Simulation summary

crystal, space group, system, theory, remark, result, experiment
Mg6ZnS2Se5, "R3m, rhombohedral", -, DFT-HSE06, -, E_form -1.37 eV/atom, -
Te, Cmmm, -, r2SCAN+D3(BJ), doubtful: the cell's symmetry or starting geometry may have kept it from a lower structure, mean atomic volume 31.7 Å³/atom, Te (P3221): volume = 33.77 Å³/atom (diffraction)
ZrTiVN3, P312, -, DFT-PBEsol, -, mean atomic volume 10.2 Å³/atom, -
Y2TiNbGe2, "P-4m2, tetragonal", in the unit cell of Sc2TiNbGe2, WC, -, "near-Fermi-level density of states (DOS, window half-width ≈ 0.2 eV) 0.930 states/eV per atom; largest on-site spin moment 0.001 μ_B", -
MgAgGaSe2S, "P1, triclinic", -, DFT-HSE06, -, theoretical energy band gap 1.60 eV, -
YPt2Pd, "P4/mmm, tetragonal", -, N12, -, mean atomic volume 16.9 Å³/atom, -
PbCdSn2Te4, "P2/m, monoclinic", [001] axis strained uniaxially by -2.4%, DFT-r2SCAN, -, cell length a 7.813 angstrom; lattice constant b 4.521 angstrom; unit cell dimension c 7.601 angstrom; density 7.005 g/cm^3; mean nearest-neighbor separation 3.125 angstrom; shortest Te nearest-neighbour distance 3.084 angstrom, -
BaPbWO6, "P312, trigonal", -, DFT-r2SCAN, -, E_form -2.12 eV/atom, -
SrCa4O5, C2/m, "+1.6% biaxial strain in the (001) plane, other dimensions held", DFT-PBEsol, -, min. optical phonon freq. at Γ (imag. as negative) 125.2 cm-1; mean clamped-ion dielectric constant 3.853; isotropically averaged refractive index n(λ → ∞) 1.963, -
Pd3Ga2B, "Pmm2, orthorhombic", -, DFT-PBEsol, -, E_form -0.35 eV/atom, -
AgInTe2, I-42d, -, evGW@r2SCAN, -, theoretical E_g (direct) 0.892 eV, "smallest direct gap = 1.12 eV (300 K, absorption)"
KNa4Cl5, R-3m, -, PET-MAD-S 1.6 (machine-learned potential), -, E_form -2.13 eV/atom, -
FeIn, "P6/mmm, hexagonal", -, PBEsol+SOC, -, "near-Fermi-level density of states (DOS, window half-width ≈ 0.2 eV) 0.797 states/eV per atom; largest on-site spin moment 2.150 μ_B; largest single-atom μ_orb (magnitude) 0.071 μ_B", -
LiIn2SbTe2, "I-4m2, tetragonal", biaxially strained by +1.5% in the (110) plane, DFT-PBEsol, -, mean atomic volume 33.5 Å³/atom, -
SnSi5C6, "C222, orthorhombic", -, PET-OMAD-S (machine-learned potential), -, "polycrystalline shear modulus in the Voigt-Reuss-Hill approximation 148.5 GPa; Hill Young's modulus E_H 356.7 GPa; polycrystalline Poisson's ratio ν (Hill average) 0.201; theoretical Vickers hardness (H_v, empirical model) 22.42 GPa; speed of sound (longitudinal, polycrystalline) 9.824 km s⁻¹; S-wave velocity of the polycrystalline material 6.009 km s⁻¹", -
Ga3AlN3P, "P3m1, trigonal", -, SevenNet-0 (machine-learned potential), without LO-TO splitting, highest phonon wavenumber at q = 0 (without LO–TO splitting) 597 cm-1, -
stannite Cu2ZnSiTe4, "I-42m, tetragonal", -, r2SCAN+D4+SOC, -, mean atomic volume 26.3 Å³/atom, -
Li2TaNbO6, "P1, triclinic", -, DFT-r2SCAN, doubtful, average electron effective mass 3.25 m0, -
YCoAl5, P4/mmm, -, DFT-r2SCAN, without LO-TO splitting, highest phonon wavenumber at q = 0 (without LO–TO splitting) 397 cm-1, -
HfCuIn, P63mc, -, optB88-vdW, -, E_form -0.11 eV/atom, -
KLi5Bi2, "P3m1, trigonal", -, DFT-PBEsol, without LO-TO splitting, highest phonon wavenumber at q = 0 (without LO–TO splitting) 419 cm-1, -
Ti7NbC4, R3m, -, DFT-r2SCAN, -, mean atomic volume 13.5 Å³/atom, -
ZnHg2O3, "Cc, monoclinic", -, PBEsol+D3(BJ), doubtful: it includes the strain energy of another functional's geometry, E_form -0.64 eV/atom, -
SrCaC2O6, "R-3, rhombohedral", -, DFT-HSE06, -, E_form -2.37 eV/atom, -
Ni3CuAl4, "P4/mmm, tetragonal", -, SevenNet-0 (machine-learned potential), -, E_form -0.57 eV/atom, -
AcScTeO6, "P312, trigonal", -, r2SCAN+D3(BJ), -, static ε_r 13.3, -
Mg3Hg2ZnS6, P3m1, -, DFT-HSE06, -, theoretical E_g (direct) 1.635 eV, -
CdInPSe, R3m, -3% uniaxial strain along [0001], PBEsol on HSE06 bands with spin–orbit coupling, -, "300 K electron mobility averaged over x, y and z 1859 cm2/V·s; electron mobility parallel to the applied stress at 300 K 1600 cm2/V·s; mean electron mobility transverse to the applied stress at 300 K 1989 cm2/V·s; one-third of the trace of the hole mobility tensor at 300 K 130.2 cm2/V·s; 300 K mobility of holes in the loading direction 275.9 cm2/V·s; mean transverse hole mobility μ_h (⊥ loading axis, T = 300 K) 57.30 cm2/V·s", -
Sr2Si3GeO10, "P-1, triclinic", -, DFT-r2SCAN, without LO-TO splitting, highest phonon wavenumber at q = 0 (without LO–TO splitting) 972 cm-1, -
ZrSnS2Te2, P3m1, -1.5% uniaxial strain along [11-20], DFT (LDA), -, mean atomic volume 25.5 Å³/atom, -
MgYPt2Al2, "P-3m1, trigonal", -, mBEEF, -, "near-Fermi-level density of states (DOS, window half-width ≈ 0.2 eV) 0.456 states/eV per atom", -
ZrInSe, "P4/nmm, tetragonal", -, DFT (LDA), -, E_form -0.87 eV/atom, -